[SCAN] rock-salt ZnO (Fm-3m): volume = 9.7 Å³/atom [experiment: ZnO (P63mc): volume = 11.90 Å³/atom (293 K, diffraction)]
[MACE-MPA-0 (machine-learned potential)] SrBiBS4 (C2/m), +2.4% biaxial strain in the (100) plane: E_strained − E_unstrained = 4.964 meV atom⁻¹, mean in-plane normal stress in the tension-positive convention = 1.307 GPa
[DFT-PBEsol] Ba2MgCdZn2Se6 (C2/m), -0.8% (010) biaxial strain: E_strained − E_unstrained = 0.656 meV atom⁻¹, mean in-plane normal stress in the tension-positive convention = -0.528 GPa
[DFT (r2SCAN)] MgScNO (Pmma): calculated minimum vertical band gap = 2.641 eV
[optPBE-vdW] Hf2N (Pnnm): E_form = -1.32 eV/atom
[DFT (r2SCAN)] ZrRu2Sn (Fm-3m), +1% (001) biaxial strain: volume = 16.9 Å³/atom
[r²SCAN-L] L12 ZrRh3 (Pm-3m), +3.6% biaxial strain in the (111) plane: electronic DOS in a window of about ±0.2 eV centered on the Fermi energy = 0.981 states/eV per atom, mean magnitude of the group velocity on the Fermi surface = 3.996 10⁵ m/s, E_strained − E_unstrained = 48.47 meV atom⁻¹, mean in-plane normal stress in the tension-positive convention = 12.97 GPa
[DFT-PBEsol] AgLaCuGa2 (I-4m2): bulk modulus K = 91 GPa
[LAK] SrRu2P2 (I4/mmm): electronic DOS in a window of about ±0.4 eV centered on the Fermi energy = 0.317 states/eV per atom
[r²SCANh] GaAlAs2 (P21/m): calculated minimum vertical band gap = 1.047 eV
[DFT-PBEsol] Cd3SeTe2 (P63mc): E_form = -0.43 eV/atom
[MACE-MPA-0 (machine-learned potential)] V7Rh (Im-3m) (remark: without LO-TO splitting): ω_max(Γ) = 279 cm⁻¹
[r²SCAN-L] BaAg2Sn2 (I4/mmm): volume = 27.4 Å³/atom [experiment: volume = 26.26 Å³/atom (diffraction)]
[DD-RSH-CAM] ScInN2 (Pmmn): calculated minimum vertical band gap = 3.042 eV
[DFT (r2SCAN)] Be6Te5O (P31m): electron effective mass m* = 0.39 mₑ
[DFT (r2SCAN)] Ca3AsBrCl2 (P4/mmm), cell parameters taken from Ca3SbBrCl2: frequency of the lowest Γ-point optical mode (negative values denote imaginary frequencies) = 44.67 cm⁻¹, ε_∞ (isotropic average) = 4.048, direction-averaged n(0) = 2.012, signed birefringence (n_ε − n_ω) = -0.043
[HISS] ScCu3 (Fm-3m), cell parameters taken from ScZn3: electronic DOS in a window of about ±0.2 eV centered on the Fermi energy = 0.522 states/eV per atom, mean magnitude of the group velocity on the Fermi surface = 6.722 10⁵ m/s
[DFT-PBEsol] L12 Ni3Sn (Pm-3m): electronic DOS in a window of about ±0.2 eV centered on the Fermi energy = 0.693 states/eV per atom, mean magnitude of the group velocity on the Fermi surface = 1.484 10⁵ m/s, mean ρ_0 × λ over crystal directions = 28.73 10⁻¹⁶ Ω m²
[AM05] PdNi2Sn (P4/mmm): mean magnitude of the group velocity on the Fermi surface = 1.588 10⁵ m/s
[r²SCAN+rVV10] Mg4ZnO5 (I4/mmm) (remark: doubtful: it includes the strain energy of another functional's geometry): E_form = -2.80 eV/atom
[DFT-PBEsol] KNaAg2C4N4 (P2/m): ρ_calc = 2.626 g cm⁻³, mean nearest-neighbour (NN) spacing = 1.552 angstrom, unit-cell edge length a = 6.825 angstrom, unit-cell edge length b = 3.865 angstrom, c = 9.378 angstrom, β angle of the conventional unit cell = 102.5 °
[DFT-PBEsol] TiWVC3 (P3m1), +0.5% biaxial strain in the (10-10) plane: frequency of the lowest Γ-point optical mode (negative values denote imaginary frequencies) = 115.0 cm⁻¹
[DFT (r2SCAN)] V2Ru (I4/mmm): electronic DOS in a window of about ±0.2 eV centered on the Fermi energy = 0.697 states/eV per atom, mean magnitude of the group velocity on the Fermi surface = 4.279 10⁵ m/s, G_H = 112.1 GPa, Hill-averaged Young's modulus = 293.1 GPa, C11 = 432.1 GPa, C12 = 177.1 GPa
[MS-B86bl] W2IrCu (I4/mmm): volume = 14.3 Å³/atom
[HSE06+BSE] BaLu2O4 (Cmcm): BSE refractive index at 589 nm = 2.106
[r²SCAN+D3(BJ)] PdNb2S4Se2 (C2/m): mean bond length at the Nb site for 7-fold coordination = 2.541 angstrom
[HSE12] TiCu3 (Pmmn), ε_[100] = -1.5%, uniaxial: electronic DOS in a window of about ±0.2 eV centered on the Fermi energy = 0.462 states/eV per atom, E_strained − E_unstrained = 2.362 meV atom⁻¹, uniaxial stress (+ tensile, − compressive) = -3.718 GPa
[DFT (r2SCAN)] RhIr2 (I4/mmm), cell parameters taken from RhCu2: electronic DOS in a window of about ±0.2 eV centered on the Fermi energy = 0.826 states/eV per atom, mean magnitude of the group velocity on the Fermi surface = 7.274 10⁵ m/s, Drude plasma energy ħω_p averaged over directions = 10.81 eV, intraband plasma frequency ω_p (E ∥ ab) = 11.24 eV, Drude ħω_p (c-axis component) = 9.892 eV, mean ρ_0 × λ over crystal directions = 3.704 10⁻¹⁶ Ω m²
[DFT-PBEsol] LaSbAs2O8 (I-4): electron effective mass m* = 0.70 mₑ
[DFT (LDA)] TaNb2Mn (Immm), cell parameters taken from HfNb2Mn: electronic DOS in a window of about ±0.2 eV centered on the Fermi energy = 0.644 states/eV per atom, mean magnitude of the group velocity on the Fermi surface = 5.043 10⁵ m/s
[PBEsol+DMFT] HfTaNbC3 (P3m1), -1.2% (11-20) biaxial strain: max. long-lived d moment (PM state) = 0.044 Bohr magnetons, largest instantaneous d-electron local moment = 1.654 Bohr magnetons, mass enhancement m*/m = 1.022
[RPA@r²SCAN] rhombohedral beta-CuCNS: E_form = 0.13 eV/atom